- UV$_2$Se$_6$ (No. 12): r2SCAN+rVV10 μ_0M_s 0.21 T, spin polarisation at the Fermi level 99 %
- MnCoGe (No. 46): r2SCAN μ_0M_s 1.31 T, spin polarisation at the Fermi level -4 %; vs measured: MnCoGe (Pnma): saturation moment per atom 1.387 μB (polycrystal, 5 K, SQUID magnetometry)
- TlIn$_2$NpI$_6$ (No. 146): r2SCAN+U μ_0M_s 0.097 T
- Li3Ni4O8 (C2/m): r2SCAN+U μ_0M_s 0.088 T